First-principles data

| Crystal | Symmetry | Theory | Volume [Å³ per atom] | experiment |
|---|---|---|---|---|
| TbW4C4 (terbium tungsten carbide) | I4/m | DFT-r2SCAN | 12.5 | - |
| Mg2AgGa | Fm-3m | DFT-r2SCAN | 18.3 | - |
| silver subfluoride (Ag2F) | - | r2SCAN+rVV10 | 14.5 | volume = 14.56 Å³/atom (diffraction) |
| Pb2MgF6 (lead magnesium fluoride) | Aea2 | DFT-r2SCAN | 13.8 | - |
| ScIrSn | P-62m | DFT-r2SCAN | 18.8 | - |
| NbMo2NiB3 (niobium molybdenum nickel boride) | Cmcm | r2SCAN+rVV10 | 10.5 | - |
| Mo5GeB2 | I4/mcm | DFT-r2SCAN | 12.8 | - |
| CsCuO2 (cesium copper oxide) | Immm | r2SCAN+rVV10 | 21.4 | CsCuO2 (Cmcm): volume = 21.59 Å³/atom (diffraction) |
| YAc3Sb2 (yttrium actinium antimonide) | P-4m2 | DFT-PBEsol | 34.3 | - |
| NaZn4SnAs2 | P-6m2 | DFT-r2SCAN | 21.2 | - |
| Ta6BeGe (tantalum beryllium germanide) | Pm-3 | DFT-r2SCAN | 16.6 | - |
| PdBr2 (palladium bromide) | Pnnm | r2SCAN+rVV10 | 27.2 | PdBr2 (C2/c): volume = 27.39 Å³/atom (diffraction) |